With HSE06, we obtain for Sc₅Ag₄Tl [P4/mmm] a calculated bandgap energy of 0.00 eV.
Calculations on higher manganese silicide Mn₄Si₇ with r²SCAN (remark: doubtful) yield a direction-averaged optical dielectric constant of 25.10 and a directionally averaged long-wavelength refractive index of 5.010.
Calculations on Fe₄Co₂SiGe [P4̄m2] (+4.5% [001]/[100] shear strain) with r²SCAN yield an avg. NN distance rNN of 2.377 Å, a smallest first-neighbour distance of iron of 2.370 Å and a longest Fe bond length in the first coordination shell of 2.875 Å.
With PBEsol, we obtain for Pb₃SnMgTe₅ [R3m] (-2% uniaxial strain parallel to [112̄0]) (remark: doubtful: the gap is so narrow that the bands may be inverted) a direction-averaged hole mass mh (harmonic mean) of 0.113 mₑ.
Calculations on InGa₃S₄ [R3m] (under 2 GPa) with MS0 yield an electron band mass of 0.56 mₑ.
With r²SCAN, we obtain for InGa₃N₃As [R3m] (remark: doubtful) an electronic DOS in a window of about ±0.2 eV centered on the Fermi energy of 0.145 states/eV per atom.
Calculations on InGa2AlSb4 [Aem2] with rSCAN (remark: doubtful: it includes the strain energy of another functional's geometry) yield a ΔEf of -0.25 eV atom⁻¹.
Calculations on HfZrTi₂Ni₄Si₄ [Cm] (+0.8% uniaxial strain parallel to [100]) with r²SCAN yield an electronic DOS in a window of about ±0.4 eV centered on the Fermi energy of 0.598 states/eV per atom.
With r²SCAN, we obtain for RbIBr [Cm] (remark: without LO-TO splitting) a highest Γ-point phonon frequency of 188 1/cm.
With vdW-DF, we obtain for BaPtP₆ [C2/m] a bulk modulus B0 of 46 GPa.
Calculations on Cr4NiGaC2 [P-6m2] with r²SCAN yield an atomic volume of 10.6 Å³/atom.
With r²SCAN, we obtain for PbCuAsS₄ [I4̄] (I4̄ configuration, 33% heteroatomic pairs) a theoretical density of 4.780 g/cm^3, an avg. NN distance rNN of 2.324 Å, a unit-cell edge length a of 6.611 Å and a cell length c of 22.60 Å.
Calculations on V₂Ru [P3̄m1] with PBEsol yield a calculated bandgap energy of 0.00 eV.
Experimentally, UO3 (Pm-3m) has a volume of 18.06 Å³/atom (diffraction). Calculations on alpha-uranium trioxide [P3̄m1] with HSE06 yield an atomic volume of 12.5 Å³/atom.
Calculations on KCo₂S₂ [I4/mmm] with WC yield an electronic DOS in a window of about ±0.2 eV centered on the Fermi energy of 0.850 states/eV per atom and a spin polarization P close to the Fermi level of -38.21 %.
When LaC2 (I4/mmm) is measured, the volume is 16.95 Å³/atom (diffraction). Calculations on lanthanum dicarbide [Fm3̄m] with MACE-MPA-0 (machine-learned potential) yield an atomic volume of 17.5 Å³/atom.
With HSEsol+SOC, we obtain for dibarium trisilicate [P2₁] ((001) biaxial strain, ε∥ = +1.5%, ε⊥ = 0) a calculated bandgap energy of 6.07 eV.
With HSE06, we obtain for V₂SnO₆ [P3̄1m] (moments aligned ferromagnetically) a net spin moment of 0.22 μB/atom.
Calculations on MgZrCu₄ [F4̄3m] with mBEEF yield an electronic DOS in a window of about ±0.2 eV centered on the Fermi energy of 0.409 states/eV per atom.
Calculations on LuScGe₂O₇ [C2] with MACE-MPA-0+D3(BJ) (machine-learned potential) (remark: without LO-TO splitting) yield a highest Γ-point phonon frequency of 884 1/cm.
Calculations on W₂IrPtNi₂ [P4mm] (lattice parameters set to W₂CoPtNi₂ values) with HLE17 (remark: doubtful) yield an electronic DOS in a window of about ±0.2 eV centered on the Fermi energy of 0.935 states/eV per atom.
With PBEsol, we obtain for KTlCa₂Br₆ [R3] (lattice parameters set to KTlPb₂Br₆ values) (remark: doubtful) a direction-averaged hole mass mh (harmonic mean) of 8.467 mₑ.
With LDA, we obtain for BaPt₂P [I4₁/amd] (ε_biax = +3% in the (110) plane) an electronic DOS in a window of about ±0.2 eV centered on the Fermi energy of 0.319 states/eV per atom, an energy difference ΔE with respect to the unstrained lattice of 17.61 meV atom⁻¹ and an average in-plane stress (tensile positive) of 3.757 GPa.
As measured, FeSi (P213) has a band gap of 0.05 eV (B20 (ε)). Calculations on epsilon-iron monosilicide with LDA (remark: doubtful: the gap is so narrow that the bands may be crossed or inverted) yield a calculated bandgap energy of 0.13 eV.